Calculated properties

formula; symmetry; system; theory; remark; result; lab value
BaY2O4; No. 227; neutral O vacancy (VO), 28-atom cell; r²SCAN+D3(BJ); -; "calculated widest gap near the Fermi level 2.783 eV; calculated gap between filled and empty levels 1.129 eV"; -
CaInAlF6; No. 149; -; HSE; -; "calculated widest gap near the Fermi level 5.252 eV; calculated gap between filled and empty levels 5.252 eV"; -
β-B3Si; -; -; HSEsol; -; "calculated widest gap near the Fermi level 2.110 eV; calculated gap between filled and empty levels 2.110 eV"; band gap 2.0 eV (diffuse reflectance)
CdHg2SeTe2; No. 119; -; HSE; -; "calculated widest gap near the Fermi level 0.350 eV; calculated gap between filled and empty levels 0.350 eV"; -
CsFeS2O8; P-3; -; N12-SX; not the ground state; "calculated widest gap near the Fermi level 3.526 eV; calculated gap between filled and empty levels 3.031 eV; largest spin moment on one atom 4.212 μB"; -
CaPb4S5; No. 71; neutral Ca-on-Pb antisite defect (CaPb) (site 2 of 2), 30-atom cell; SCAN; -; "calculated widest gap near the Fermi level 1.421 eV; calculated gap between filled and empty levels 1.421 eV"; -
Si5C3; No. 121; neutral Si vacancy (VSi) (3-fold site), 40-atom cell; GGA-PBEsol; doubtful: a label or description may not fit the structure that was computed; "calculated widest gap near the Fermi level 0.502 eV; calculated gap between filled and empty levels 0.065 eV"; -
K3NaAu2Bi2; No. 6; -; GGA-PBEsol; -; "calculated widest gap near the Fermi level 0.612 eV; calculated gap between filled and empty levels 0.612 eV"; -
InGa7P6Sb2; No. 6; -; GW (G₀W₀@r²SCAN); -; "calculated widest gap near the Fermi level 1.206 eV; calculated gap between filled and empty levels 1.206 eV"; -
InGa3PSb3; Amm2; As substituting for Sb (next to 3 Ga and 1 In), 1 in 12; HSE; -; "calculated widest gap near the Fermi level 0.603 eV; calculated gap between filled and empty levels 0.603 eV"; -
KTaO3; Pm-3m; Rh substituting for Ta, 1 in 8; vdW-DF-cx; -; "calculated widest gap near the Fermi level 1.200 eV; calculated gap between filled and empty levels 0.000 eV"; undoped KTaO3 (perovskite, Pm-3m): band gap 3.5 eV (approximate)
Mg3Cd3Zn2Se8; No. 81; -; HISS; -; "calculated widest gap near the Fermi level 2.876 eV; calculated gap between filled and empty levels 2.876 eV"; -
RbCrO3Cl; No. 14; neutral O self-interstitial (O_i), 24-atom cell; GW (G₀W₀@r²SCAN); -; "calculated widest gap near the Fermi level 5.617 eV; calculated gap between filled and empty levels 5.617 eV"; -
Zr2Ni2GaSb; Fdd2; V substituting for Zr, 1 in 8; HSE; -; "calculated widest gap near the Fermi level 0.683 eV; calculated gap between filled and empty levels 0.000 eV"; -
thoreaulite (Ta2SnO6); -; substitutional Pb impurity at the Sn site (PbSn), 1 in 4; HISS; -; "calculated widest gap near the Fermi level 3.561 eV; calculated gap between filled and empty levels 3.561 eV"; -
Cu2HgSnS4; No. 121; substitutional Al impurity at the Cu site (AlCu), 1 in 8; r²SCAN+D3(BJ)-ATM; -; "calculated widest gap near the Fermi level 0.307 eV; calculated gap between filled and empty levels 0.000 eV"; undoped Cu2HgSnS4 (I-42m): optical gap 0.9 eV (at an unstated temperature)
SrBiO2Br; No. 11; substitutional Sb impurity at the Bi site (SbBi), 1 in 6; HISS; -; "calculated widest gap near the Fermi level 4.809 eV; calculated gap between filled and empty levels 4.809 eV"; -
KNaLi2S2; No. 99; substitutional Ba impurity at the K site (BaK), 1 in 4; HSE; -; "calculated widest gap near the Fermi level 3.225 eV; calculated gap between filled and empty levels 0.000 eV"; -
zinc-blende InP; F-43m; Re substituting for In, 1 in 16; DD-RSH-CAM; -; "calculated widest gap near the Fermi level 0.959 eV; calculated gap between filled and empty levels 0.959 eV"; undoped InP (sphalerite, F-43m): band gap 1.35 eV (at Γ)
K6InTe4Cl; P63mc; I substituting for Te (4-fold site), 1 in 8; r²SCAN; -; "calculated widest gap near the Fermi level 1.640 eV; calculated gap between filled and empty levels 0.434 eV"; -
BaLa2S4; No. 122; substitutional K impurity at the Ba site (KBa), 1 in 4; HSE; -; "calculated widest gap near the Fermi level 2.806 eV; calculated gap between filled and empty levels 0.000 eV; largest spin moment on one atom 0.118 μB"; -
rhombohedral double perovskite Ba2BiTaO6; -; substitutional Li impurity at the Ta site (LiTa), 1 in 4; HSE; -; "calculated widest gap near the Fermi level 2.044 eV; calculated gap between filled and empty levels 0.000 eV"; Ba2BiTaO6 (R-3): band gap 3.2 eV (film, 40 nm, optical absorption)
AgCu2PS4; No. 31; substitutional Ir impurity at the Ag site (IrAg), 1 in 4; TASK; doubtful; calculated widest gap near the Fermi level 0.727 eV; -
Hg3ZnS4; No. 215; -; GW (G₀W₀@HSE06); -; "calculated widest gap near the Fermi level 0.874 eV; calculated gap between filled and empty levels 0.874 eV"; -